Calculated properties

| Formula | Symmetry | System | experimental value | Method | Remark | Result |
|---|---|---|---|---|---|---|
| tetragonal Pt₂ZnAg | P4/mmm | -1% equibiaxial strain in (001) | - | GGA-PBE | - | mean in-plane stress, positive in tension -1.785 GPa |
| rhombohedral YAl₃O₆ | R3 | - | - | LDA | - | volume 9.4 Å³ per atom |
| monoclinic Sr₂InTaO₆ | C2/m | +1% equibiaxial strain in (100) | unstrained Sr2InTaO6 (P21/c): band gap 3.84 eV (powder, diffuse reflectance) | HSE06@PBE | - | calculated smallest direct gap 5.524 eV |
| trigonal WMoSTe₃ | P3m1 | -2.4% equibiaxial strain in (0001) | - | r²SCAN | doubtful | hole mass (harmonic mean over directions) 0.683 m_e |
| trigonal Zn₃SSeTe | P3m1 | - | - | GW (G0W0 from PBE) | - | calculated band gap 0.97 eV |
| TaWMo3N5 | P3m1 | - | - | PET-OMAD-S (machine-learned potential) | - | elastic constant C44 109.4 GPa |
| trigonal Cd₂HgZn₃S₆ | P3m1 | - | - | GGA-PBEsol | - | hole mass (harmonic mean over directions) 0.405 m_e |
| HfSnSi2O8 | P2 | +2% biaxial strain in the (010) plane | - | r²SCAN | - | electron effective mass 0.47 electron masses |
| trigonal Mg₄S₂SeTe | P3m1 | - | - | PET-MAD-S 1.6 (machine-learned potential) | - | formation energy -1.44 eV per atom |
| SiCO4 | P21 | +2.4% biaxial strain in the (001) plane | - | GGA-PBEsol | - | energy relative to the unstrained cell 4.246 meV/atom; mean in-plane stress, positive in tension 3.240 GPa |
| fluorite-type CoSi₂ | Fm3̄m | (110) biaxial strain, ε∥ = +1.6%, ε⊥ = 0 | - | GFN1-xTB (tight binding) | without LO-TO splitting | highest zone-center phonon 310 cm⁻¹ |
| MnAuNiIn | F-43m | - | - | revTPSS | - | density of states within about 0.2 eV of the Fermi level 0.527 states/eV per atom; mean Fermi velocity 6.247 10⁵ m/s; spin polarisation near the Fermi level -26.79 %; largest spin moment on one atom 3.754 μB |
| Mn3ZnN | Pm-3m | - | volume 11.88 Å³/atom (diffraction) | GGA-PBEsol | - | volume 10.4 Å³ per atom |
| B2 NiGa | Pm-3m | - | volume 12.02 Å³/atom (diffraction) | GGA-PBE | - | volume 12.4 Å³ per atom |
| rhombohedral Ni₃Cu₃Sn₂ | R3̄m | at a pressure of 20 GPa | - | GGA-PBE | - | calculated band gap 0.00 eV |
| TiMoN | Imma | -0.5% uniaxial strain along [010] | - | GGA-PBEsol | - | longest distance from N to its first shell of neighbours 2.117 Å; mean transverse strain 0.165 % |
| tetragonal Co₃Ni₃PdZn | P4mm | - | - | MACE-MPA-0 (machine-learned potential) | - | volume 11.9 Å³ per atom |
| monoclinic Tl₂SnTe₃ | C2/m | (001) biaxial strain, ε∥ = +2.4%, ε⊥ = 0 | - | rev-vdW-DF2 | doubtful: the gap is so narrow that the bands may be crossed or inverted | calculated band gap 0.04 eV |
| GeS | - | freestanding sheet | - | GGA-PBEsol | doubtful | lattice constant b 4.030 Å |
| rhombohedral Ca₂NBr | R3̄m | +1.5% equibiaxial strain in (0001) | - | GGA-PBEsol | - | calculated smallest direct gap 2.345 eV |
| W₃S₄Se₂ | - | freestanding sheet | - | HSE06@PBE | - | calculated smallest direct gap 2.451 eV |
| MnI₂ | - | freestanding sheet, in the unit cell of MgI₂ | - | r²SCAN | - | magnetic moment 1.67 μB per atom |
| cubic KLaHfTiO₆ | F4̄3m | at a pressure of 6 GPa | - | r²SCAN | - | lattice constant a 7.919 Å; density 6.693 g/cm³; mean distance to the nearest neighbour 2.115 Å; shortest distance from Ti to its first shell of neighbours 1.931 Å; longest distance from Ti to its first shell of neighbours 1.931 Å; change in volume -2.909 % |
| InGaO₃ II | - | - | InGaO3 (β-Ga2O3 type, C2/m): band gap 3.3 eV (approximate) | GW (G0W0 from PBE) | - | calculated smallest direct gap 3.122 eV |
| rhombohedral PdAu | R3̄m | -1% equibiaxial strain in (101̄0) | - | GGA-PBEsol | - | lattice constant a 2.836 Å; lattice constant c 13.59 Å; density 16.15 g/cm³; mean distance to the nearest neighbour 2.787 Å; shortest distance from Au to its first shell of neighbours 2.787 Å; longest distance from Au to its first shell of neighbours 2.836 Å |
| rhombohedral NaTiO₂ | R3̄m | in the unit cell of NaScO₂ | - | GGA-PBEsol | - | magnetic moment 0.25 μB per atom |
| InGa2AlS6 | R3 | - | - | GGA-PBEsol | - | electron effective mass 0.10 electron masses |
| Ca₂SnSe₆O | - | freestanding sheet | - | HSE06@PBE | doubtful | ionization energy 6.68 eV |
| monoclinic Pt₃NiGeSi₃ | Pm | at a pressure of 12 GPa | - | GGA-PBE | - | longest distance from Ge to its first shell of neighbours 2.718 Å; change in volume -6.087 % |
| hexagonal PdNiP | P6̄2m | - | - | LDA | - | density of states within about 0.2 eV of the Fermi level 0.668 states/eV per atom |
| MgZnSi2O6 | R3 | - | - | rigid-ion Morse (force field) | - | bulk modulus 194 GPa |
| monoclinic HfPtS₂Te₂ | Pm | - | - | GGA-PBE | - | density of states within about 0.2 eV of the Fermi level 0.155 states/eV per atom |